Formula & Symmetry & System & Theory & Remark & Result & experiment \\
\hline
hexagonal Cd₂BiBr & No. 187 & - & DFT-PBE & - & Fermi-level density of states 0.490 states/eV per atom; ⟨v_F⟩ 5.495 10⁵ m/s & - \\
InGa2N3 & P3m1 & - & DFT-PBE & - & lowest ω_opt(Γ) (< 0 if imaginary) 85.37 cm^-1 & - \\
Ba2ZrTiO6 & P4/mmm & -1% biaxial strain in the (110) plane & DFT-PBE & doubtful & harmonic mean of the directional hole effective masses 1.347 m_0 & - \\
orthorhombic Cr₃Si₄As₂ & No. 21 & - & DFT-PBEsol & - & V/N 12.7 Å3/atom & - \\
anatase titanium dioxide & - & - & LDA+U & - & energy relative to the C2/m phase -23.87 meV atom⁻¹ & - \\
hexagonal GaAl₂N₃ & No. 186 & - & AM05 & - & mean high-frequency relative permittivity 4.898; direction-averaged n(0) 2.213; extraordinary minus ordinary refractive index 0.044 & GaAl2N3 (alloy, P63mc): refractive index = 2.176 (film, in the basal plane, prism coupling at 632.8 nm) \\
trigonal Mg₃Zn₃SSe₅ & No. 156 & - & DFT-PBEsol & - & harmonic mean of the directional hole effective masses 0.429 m_0 & - \\
ZrMoO5 & I4mm & - & DFT-PBEsol & - & V/N 19.3 Å3/atom & - \\
orthorhombic PtPd₃Si₄ & No. 38 & - & DFT-PBEsol & - & density of states N(E) averaged over approximately E_F ± 0.2 eV 0.209 states/eV per atom & - \\
Ba3Sn2O7 & I4/mmm & - & SevenNet-0 (machine-learned potential) & - & bulk modulus K 106 GPa & - \\
trigonal Ga₄TeSe₃ & No. 156 & - & PET-OMat-S+D3(BJ) (machine-learned potential) & - & V/N 25.8 Å3/atom & - \\
cubic CaTl₃ & No. 221 & - & DFT-PBEsol & - & calculated electronic band gap 0.00 eV & band gap = 0 eV (a metal, no gap) \\
trigonal Zn₇HgS₈ & No. 156 & - & GLLB-SC & - & electron band mass 0.19 m_0 & - \\
orthorhombic VCr₂O₆ & No. 65 & - & DFT-PBEsol & - & V/N 9.4 Å3/atom & - \\
orthorhombic Zr₃TiS₈ & No. 25 & - & DFT (LDA) & - & harmonic mean of the directional hole effective masses 0.385 m_0 & - \\
orthorhombic HFeO₂ & No. 63 & initial space group Cmcm & SevenNet-l3i5 (machine-learned potential) & - & V/N 9.1 Å3/atom & volume = 9.26 Å³/atom (diffraction) \\
hexagonal Sc₂Ta₂Al₃ & No. 191 & -1% equibiaxial strain in (0001) & PET-OMat-S (machine-learned potential) & - & strain energy 3.139 meV atom⁻¹; mean in-plane stress σ_∥ (positive = tensile) -2.801 GPa & - \\
monoclinic SnGe₂STe₂ & No. 8 & +2% [010] uniaxial strain & DFT-PBE & - & harmonic mean of the directional hole effective masses 0.179 m_0; strain energy 1.873 meV atom⁻¹; tension-positive uniaxial stress 1.091 GPa & - \\
monoclinic SnSiO₄ & No. 5 & +1.5% [010] uniaxial strain & MACE-MPA-0 (machine-learned potential) & - & V/N 18.9 Å3/atom & - \\
orthorhombic SbB₂N₃ & No. 63 & - & rev-vdW-DF2 & - & V/N 11.2 Å3/atom & - \\
In8SeS4Te3 & Cmm2 & +1.5% uniaxial strain along [001] & DFT-PBEsol & - & strain energy 0.576 meV atom⁻¹; tension-positive uniaxial stress 0.489 GPa & - \\
hexagonal NbRu & No. 187 & in the unit cell of MoRu & DFT-PBE & without LO-TO splitting & top zone-centre optical mode 232 cm^-1 & - \\
tetragonal CaLiBi & No. 129 & - & DFT-r2SCAN & - & formation energy -0.94 eV/atom & - \\
orthorhombic Ga₂TeS & No. 69 & at 4 GPa & PET-OMAD-S (machine-learned potential) & - & V/N 21.4 Å3/atom & - \\